Calculated properties

Pt2ZnGa2 in P-3m1, no. 164
functional: TM
calculated electronic band gap: 0.00 eV

CdGa3 in P4/mmm, no. 123, lattice parameters set to MgGa3 values
functional: hybrid DFT (HSE06)
calculated electronic band gap: 0.00 eV

Al3PAsSb in P3m1, no. 156, biaxially strained by +1.6% in the (11-20) plane
functional: DFT (r2SCAN)
calculated electronic band gap: 0.67 eV

RhPdCuAl in F-43m, no. 216, under 12 GPa
functional: hybrid DFT (HSE06)
calculated electronic band gap: 0.00 eV

orthorhombic-I ZrO2 in Pbca
functional: DD-RSH-CAM
calculated electronic band gap: 6.47 eV
experiment: ZrO2 (P21/c): band gap 5.5 eV

L12 TiPt3 in Pm-3m, no. 221, under 8 GPa
functional: HISS+SOC
calculated electronic band gap: 0.00 eV

strontium metatantalate in P4/mmm, no. 123
functional: hybrid DFT (HSE06)
calculated electronic band gap: 3.55 eV
experiment: SrTa2O6 (orthorhombic, Pnma): band gap 4.4 eV

In4Se3S in R3m, no. 160, uniaxially strained by +1% along [11-20], zero transverse strain
functional: RS-DDH
calculated electronic band gap: 1.22 eV